Computed values

When AgCuW₁₀ (Immm) is calculated with DFT-PBEsol, the computed band-gap energy is 0.00 eV.
We ran HISS on Cu₂SSiTe₃Zn (Cm) and found that its Debye characteristic temperature from elastic data is 272.2 K.
We ran DFT-PBEsol on Ag₃F₇Si (Cm) (biaxial ε_∥ = +4.5%, (100) plane) (remark: doubtful: a label or description may not fit the structure that was computed) and found that its atomic volume is 13.8 Å^3/atom.
We ran vdW-DF-C09 on ordered MoS₁.₅Se₀.₅ (Pm) and found that its atomic volume is 18.1 Å^3/atom.
We ran DFT-PBEsol on InS (Pnnm) (biaxial ε_∥ = +0.5%, (100) plane) and found that its atomic volume is 23.1 Å^3/atom. As measured, unstrained InS (Pnnm) has a volume of 23.29 Å³/atom (diffraction).
When Ti2V3S4Se6 (P3m1) is calculated with rVV10, the electronic density of states near the Fermi level (within about 0.4 eV) is 0.594 states/eV per atom, the spin polarisation in the vicinity of the Fermi level is 37.65 %, the shear modulus (VRH average) is 24.13 GPa, the VRH-averaged elastic modulus E is 59.91 GPa, the c11 is 108.6 GPa and the c12 is 22.75 GPa.
We ran DFT-r2SCAN on ordered Si₀.₇₅Sn₀.₂₅ (C2/m) and found that its lowest zone-center optical phonon frequency (negative if imaginary) is 57.51 cm^-1.
When Al (Fm-3m) is calculated with DFT-r2SCAN, the electronic density of states near the Fermi level (within about 0.2 eV) is 0.351 states/eV per atom, the mean Fermi velocity ⟨v_F⟩ is 15.38 10⁵ m/s, the unscreened plasma energy averaged over polarisation directions is 12.34 eV and the directionally averaged resistivity–mean free path product is 5.358 10⁻¹⁶ Ω m². In experiments on it, the plasma energy is 15.2 eV (from fit of measured dielectric function to free-electron model, optical) and the product of resistivity and mean free path is 7.6 10⁻¹⁶ Ω m² (single crystal, by Fuchs' model, residual resistivity against thickness).
When Ga3AlP2N2 (Cmm2) is calculated with DFT-PBEsol, the Debye characteristic temperature from elastic data is 512.8 K.
When Ca₂CdP₂ (P3m1) is calculated with PET-OMat-S (machine-learned potential), the bulk modulus B_0 is 47 GPa.
We ran LAK on HfRuIrAl (F-43m) and found that its atomic volume is 15.6 Å^3/atom.
When Ag3TlTiS4 (P-43m) is calculated with vdW-DF-cx, the formation enthalpy is -0.58 eV per atom.